| crystal | space group | case | experimental value | theory | remark | result |
|---|---|---|---|---|---|---|
| AgGaSeTe | P4/mmm | - | - | LDA | - | density of electronic states g(E) within roughly 0.2 eV on either side of the Fermi level 0.436 states/eV per atom; Fermi-surface average of v_F 7.976 10⁵ m/s |
| LiAlPtSn | F-43m | - | - | WC | - | formation energy per atom -0.57 eV atom⁻¹ |
| AgCr3O8Y | P3m1 | - | - | PBE+U | - | highest spin magnetic moment among all atomic sites 2.510 Bohr magnetons |
| BiLiNb2O6 | P4/mmm | - | - | HSE06 | - | computed energy gap 0.00 eV |
| γ-ClCu | - | zinc-blende starting geometry | band gap 3.4 eV (4 K) | GFN1-xTB (tight binding) | - | computed energy gap 1.76 eV |
| AsBaCdF | P4/nmm | - | - | r2SCAN | doubtful: it includes the strain energy of another functional's geometry | formation energy per atom -2.10 eV atom⁻¹ |
| BrF2Na | R-3m | - | - | PBEsol+D3(BJ) | - | computed energy gap 2.44 eV |
| BBaMn4 | Pnma | - | - | PBE | - | unit-cell parameter a 5.975 Å; unit-cell parameter b 5.671 Å; lattice parameter c 11.63 Å |
| PtSSe3Zr | - | sheet | - | r2SCAN | - | harmonic mean of the directional hole effective masses 0.352 m₀ |
| CO2 | P6_422 | - | CO2 (cubic, Pa-3): density 1.56 g/cm³ (194 K) | r2SCAN | - | density 3.017 g cm⁻³; mean NN distance 1.387 Å; unit-cell parameter a 4.255 Å; lattice parameter c 4.635 Å; mean distance between the carbon site and the 4 closest atoms 1.387 Å |
| BiSb3Se6 | - | sheet | - | HSE06@PBE | - | ionization potential 5.62 eV |
| ClFPb | P6_3/mmc | -0.5% [0001] uniaxial strain | - | PBE | - | m_e* 0.60 m₀ |
| HfO8Si2W | Imm2 | (001)-plane biaxial strain: -1% | - | r2SCAN | - | maximum distance from Hf to its first-shell neighbors 2.207 Å; (001) out-of-plane strain 0.567 % |
| B2 CdSc | Pm-3m | external pressure of 1 GPa | - | CHGNet 0.3.0 (machine-learned potential) | - | shear modulus (VRH average) 7.46 GPa; Hill-averaged Young's modulus 21.34 GPa; elastic modulus C11 52.02 GPa; elastic modulus C12 49.54 GPa; elastic modulus C44 19.34 GPa; isotropic Poisson ratio (VRH) 0.429 |
| HfSSe | P3m1 | - | - | LDA | without LO-TO splitting | ω_max(Γ) 306 cm⁻¹ |
| SiTi | Cmmm | +2% [010] uniaxial strain | - | PBEsol | without LO-TO splitting | ω_max(Γ) 365 cm⁻¹ |
| ordered SnS0.75Se0.25 | Cmmm | (001)-plane biaxial strain: +1.5% | - | MACE-MPA-0 (machine-learned potential) | - | volume 26.2 Å3/atom |
| BiOF | R-3m | -1.2% biaxial strain in the (0001) plane | - | PBEsol | without LO-TO splitting | ω_max(Γ) 470 cm⁻¹ |
| AlB5N3P3 | Cm | - | - | PBE+D3(BJ) | - | computed energy gap 0.42 eV |
| MoS4Ta | - | sheet, in the TaMoSe4 lattice | - | rev-vdW-DF2 | - | computed energy gap 0.00 eV |
| Mn2NCl | R-3m | - | - | PBEsol | not the ground state | computed energy gap 0.00 eV |
| Td-IrTaTe4 | - | (001)-plane biaxial strain: +2% | IrTaTe4 (Pmn21): a = 3.8, b = 12.47, c = 13.24 Å (single crystal, single-crystal X-ray diffraction, on the paper's own axes) | r²SCAN+D3(BJ) | - | unit-cell parameter a 3.858 Å; unit-cell parameter b 12.80 Å; lattice parameter c 13.08 Å; density 9.082 g cm⁻³; mean NN distance 2.692 Å; minimum first-shell distance around Te 2.640 Å |
| Mo2NbSi6 | C222 | - | - | MACE-MPA-0 (machine-learned potential) | - | lowest zone-centre optic mode frequency (negative when imaginary) 163.1 cm⁻¹ |
| bronze-phase O2Ti | - | +3.6% [010] uniaxial strain | unstrained O2Ti (anatase, I41/amd): hole mass 0.8 m_e | GFN1-xTB (tight binding) | doubtful | harmonic mean of the directional hole effective masses 3.875 m₀ |
| Sr3TiMoO7 | I4mm | - | - | r2SCAN | - | density of electronic states g(E) within roughly 0.4 eV on either side of the Fermi level 0.224 states/eV per atom |
| GeHf3O8 | Pmm2 | - | - | PBE | - | volume 11.2 Å3/atom |
| hexagonal MoP | - | +1.6% strain along the [11-20] axis, no transverse cell relaxation | - | PET-MAD-S 1.6 (machine-learned potential) | - | strain energy 3.815 meV/atom; uniaxial normal stress (compression negative) 5.291 GPa |
| Co6TaV | P-6m2 | external pressure of 4 GPa | - | PBEsol | - | density of electronic states g(E) within roughly 0.2 eV on either side of the Fermi level 0.905 states/eV per atom |
| F8SbTa | P2/m | - | - | r2SCAN | - | m_e* 1.16 m₀ |
| AlIn5P6 | P3m1 | - | - | PBE | - | harmonic mean of the directional hole effective masses 0.151 m₀; shear modulus (VRH average) 33.35 GPa; Hill-averaged Young's modulus 85.03 GPa; elastic modulus C11 113.9 GPa; elastic modulus C12 40.79 GPa |
| stranskiite (As2CuO8Zn2) | - | (010)-plane biaxial strain: +1.5% | - | PBEsol | doubtful | computed energy gap 0.61 eV |
| TaRe2 | I4/mmm | - | - | PBEsol | - | density of electronic states g(E) within roughly 0.2 eV on either side of the Fermi level 0.669 states/eV per atom; Fermi-surface average of v_F 6.388 10⁵ m/s; shear modulus (VRH average) 144.5 GPa; Hill-averaged Young's modulus 378.5 GPa; elastic modulus C11 505.5 GPa; elastic modulus C12 250.3 GPa |